Simulation summary

| formula | symmetry | experiment | functional | volume per atom [Å^3/atom] |
|---|---|---|---|---|
| Co3H5O9Se | Cm | - | r2SCAN+U | 10 |
| AlH6Y | R-3m | - | DFT-r2SCAN | 8 |
| Ni2RbSb2Zn4 | I4/mmm | - | r2SCAN+rVV10 | 20 |
| CsF6Fe2 | Imma | CsF6Fe2 (Pnma): volume = 15.69 Å³/atom (298 K, diffraction) | r2SCAN+rVV10 | 16 |
| Pt4Sb3TeCl | Pm | - | DFT-r2SCAN | 28 |
| CsCuSe3Zn2 | P2221 | - | DFT-r2SCAN | 26 |
| BeBr4Li2 | P-3m1 | - | r2SCAN+rVV10 | 22 |
| BaLaNbVO6 | Pccm | - | DFT-r2SCAN | 13 |
| ordered Rb0.5Na0.5InO2 | P2/m | - | DFT-r2SCAN | 14 |
| Co4NiY | P6/mmm | - | DFT-r2SCAN | 14 |
| As2Cu3Mn3N | P-62m | - | DFT-r2SCAN | 14 |
| Cu4O8Rb3 | P-1 | - | DFT-r2SCAN | 17 |